Calculated properties

With DFT-PBEsol, we obtain for CuGaW2O8 [P2, No. 3] (+0.75% isotropic strain within the (100) plane) a volume per atom of 10.8 Å^3/atom.

With PBE+D3, we obtain for hexagonal close-packed Mg a volume per atom of 22.0 Å^3/atom. When it is measured, the volume is 23.79 Å³/atom (diffraction).

Calculations on ordered CdSe0.5S0.25Te0.25 [Pmm2, No. 25] with DFT (r2SCAN) yield a volume per atom of 29.4 Å^3/atom.

With DFT-PBEsol, we obtain for nitratine (NaNO3) [R-3c] a volume per atom of 12.4 Å^3/atom. In the lab, it shows a volume of 12.48 Å³/atom (293 K, diffraction).

With PET-OMAD-S (machine-learned potential), we obtain for Pt2CuAl5 [Pm, No. 6] (+1.5% isotropic strain within the (010) plane) a volume per atom of 14.7 Å^3/atom.

With PET-OMat-S (machine-learned potential), we obtain for AlWN2 [P-3m1, No. 164] a volume per atom of 9.4 Å^3/atom.

Calculations on Mo3IrO8 [R-3] with PET-OMat-S (machine-learned potential) yield a volume per atom of 10.7 Å^3/atom.

Calculations on Na5Sb5P6H2 [Cm, No. 8] with PET-OMat-S (machine-learned potential) yield a volume per atom of 23.7 Å^3/atom.

Calculations on ordered Zr0.5Ti0.5Si [Cmmm, No. 65] with BLYP (remark: doubtful: it relaxed to a cell whose proportions differ from the given one's by over 8%) yield a volume per atom of 17.8 Å^3/atom.

Calculations on Ba2LaNbS6 [C2/m, No. 12] with SevenNet-l3i5 (machine-learned potential) yield a volume per atom of 27.6 Å^3/atom.

Calculations on Ta4CN3 [Cmmm, No. 65] with DFT (LDA) yield a volume per atom of 10.5 Å^3/atom.

With PET-MAD-S 1.6+D3(BJ) (machine-learned potential), we obtain for polar orthorhombic ZrO2 (+1% isotropic strain within the (100) plane) a volume per atom of 11.4 Å^3/atom. In the lab, unstrained ZrO2 (Pca21) shows a volume of 11.28 Å³/atom (diffraction).

With DFT-PBE, we obtain for ordered LiTa0.5Nb0.5O3 [C2, No. 5] a volume per atom of 12.5 Å^3/atom.

With PET-MAD-S 1.6 (machine-learned potential), we obtain for Zr2CN [R-3m, No. 166] (-0.5% isotropic strain within the (0001) plane) a volume per atom of 12.5 Å^3/atom.

With DFT-PBEsol, we obtain for ordered GeS0.5Se0.5 [R-3m, No. 166] (P = 0.5 GPa) a volume per atom of 20.1 Å^3/atom.

With SevenNet-0 (machine-learned potential), we obtain for NiCuAl2 [P4/mmm] (remark: doubtful: it relaxed to a cell whose proportions differ from the given one's by over 8%) a volume per atom of 12.8 Å^3/atom.

Calculations on W2MoSi6 [C222, No. 21] (-1% strain applied along the [001] axis) with MACE-MPA-0 (machine-learned potential) yield a volume per atom of 13.4 Å^3/atom.

With DFT-PBEsol, we obtain for Ga4Al2SbPAs4 [C2, No. 5] (+2% isotropic strain within the (001) plane) a volume per atom of 23.7 Å^3/atom.

Calculations on BaFeO3 [Pm-3m, No. 221] (moments aligned ferromagnetically) with BLYP yield a volume per atom of 13.0 Å^3/atom. When BaFeO3 (R3m) is measured, the volume is 13.08 Å³/atom (293 K, diffraction).

With SevenNet-0 (machine-learned potential), we obtain for body-centered cubic Nb (P = 5 GPa) a volume per atom of 17.8 Å^3/atom. In experiments on Nb (Im-3m) at ambient pressure, the volume is 18.07 Å³/atom (diffraction).

With DFT (r2SCAN), we obtain for Pb3SnTi2O9 [P4mm, No. 99] (remark: doubtful: it relaxed to a cell whose proportions differ from the given one's by over 8%) a volume per atom of 13.5 Å^3/atom.

With PET-OMat-S (machine-learned potential), we obtain for Zr5TiN6 [C2/m] (+4.5% uniaxial strain along [001]) a volume per atom of 12.0 Å^3/atom.

Calculations on Al6N5P [P3m1, No. 156] (+2% isotropic strain within the (0001) plane) with DFT-PBEsol yield a volume per atom of 12.0 Å^3/atom.

Calculations on Cd4SeTe3 [Pmm2] with DFT (r2SCAN) yield a volume per atom of 33.6 Å^3/atom.

Calculations on AuGa3 [Pm-3n, No. 223] (P = 10 GPa) with DFT-PBE yield a volume per atom of 16.5 Å^3/atom.

With RPBE, we obtain for rock-salt GeSe [Fm-3m] a volume per atom of 24.2 Å^3/atom. Experiment gives GeSe (Pnma) a volume of 22.91 Å³/atom (diffraction).

With AM05, we obtain for NiAg3 [Pm-3m, No. 221] a volume per atom of 15.0 Å^3/atom.

With PBE+U, we obtain for CsMnInF6 [Imma] a volume per atom of 19.2 Å^3/atom.

With DFT (r2SCAN), we obtain for YSc2InN4 [P2/m, No. 10] a volume per atom of 12.6 Å^3/atom.

With DFT-PBE, we obtain for L12 PdAu3 a volume per atom of 17.2 Å^3/atom.

Calculations on KLaZrTiO6 [P2/m, No. 10] (P = 3 GPa) with DFT (r2SCAN) yield a volume per atom of 12.8 Å^3/atom.

Calculations on β-Sn3N4 [P63/m] with WC yield a volume per atom of 17.0 Å^3/atom.